formula; space group; case; functional; remark; result; experiment
GeSiO4; Cmmm, No. 65; -; PBE; -; ΔEf -2.1 eV per atom; -
gallium mononitride; -; +1% uniaxial deformation along [11-20]; GW (G0W0 from PBE); -; computed direct band gap 2.653 eV; unstrained GaN (P63mc): band gap 3.5 eV (bulk)
GaAlSb2; P3m1; -; LAK; -; computed direct band gap 0.871 eV; -
B4 magnesium monoxide; -; under biaxial strain of -1.5% in the (11-20) plane; HSE06; -; computed bandgap 5.1 eV; unstrained MgO (Fm-3m): band gap 7.8 eV
W2SSe3; P3m1, No. 156; -; PET-OMAD-S (machine-learned potential); doubtful: it includes the strain energy of another functional's geometry; ΔEf -0.7 eV per atom; -
NBT; P4/mmm, No. 123; -; PBEsol; doubtful; harmonic average of the effective mass of holes over crystal directions 1.454 m_e; -
Bi4OSe4Te; Cm, No. 8; -; MACE-MPA-0+D3(BJ) (machine-learned potential); -; bulk elastic modulus 25 GPa; -
bct elemental tin; I4/mmm, No. 139; -; r2SCAN+rVV10; -; density of states within about 0.4 eV of the Fermi energy 0.516 states/eV per atom; -
AlYO3; P3m1; at 4 GPa; PBEsol; -; volumetric strain -4.248 %; -
FeCo3; Pmm2, No. 25; under biaxial strain of -1% in the (001) plane; TPSS; -; "density of states within about 0.2 eV of the Fermi energy 1.034 states/eV per atom; mean Fermi velocity ⟨vF⟩ 2.372 10⁵ m/s; spin polarization near the Fermi level -61.76 %; maximum local spin moment 2.408 μ_B"; -
body-centered cubic vanadium metal; -; -; r2SCAN; -; V/N 13 Å3/atom; volume 13.88 Å³/atom (diffraction)
CaZrSn2Si2; Imm2, No. 44; using the CaZrGe2Si2 cell parameters; PBE; -; density of states within about 0.2 eV of the Fermi energy 0.480 states/eV per atom; -
inverse perovskite Ti3AlN; -; +3% uniaxial deformation along [110]; LDA; -; computed bandgap 0.0 eV; -
MgCdHg8Se10; P3m1, No. 156; -; r2SCAN; -; computed bandgap 0.0 eV; -
WSSe; R3m; -; PBE+D3(BJ); -; "mass density 8.819 g cm⁻³; average nearest-neighbor distance 2.452 Å; unit-cell parameter a 3.220 Å; lattice parameter c 18.55 Å; average W-site bond length (6 nearest neighbors) 2.472 Å"; -
aurous bromide; I41/amd, No. 141; -; PBE; -; V/N 33 Å3/atom; volume 27.85 Å³/atom (diffraction)